Simulation summary

zinc-blende gallium phosphide [F-43m, No. 216]
functional: PET-MAD-S 1.6 (machine-learned potential)
Vickers hardness (empirical estimate): 7.505 GPa
longitudinal speed of sound in a polycrystal: 5.909 km/s
transverse speed of sound in a polycrystal: 3.467 km/s
elastic Debye temperature: 420.0 K
expt.: Knoop hardness 945 kgf/mm² (sphalerite, 25 g load), longitudinal speed of sound 6.32 km/s (298 K), transverse speed of sound 3.75 km/s, Debye temperature 456 K (zincblende)

zinc-blende GaSb [F-43m]
functional: DFT (PBE)
Vickers hardness (empirical estimate): 4.409 GPa
longitudinal speed of sound in a polycrystal: 3.986 km/s
transverse speed of sound in a polycrystal: 2.364 km/s
elastic Debye temperature: 249.7 K
expt.: Knoop hardness 4.41 GPa, longitudinal speed of sound 4.3 km/s, transverse speed of sound 2.52 km/s, Debye temperature 269 K (zincblende, calorimetric, low-temperature limit)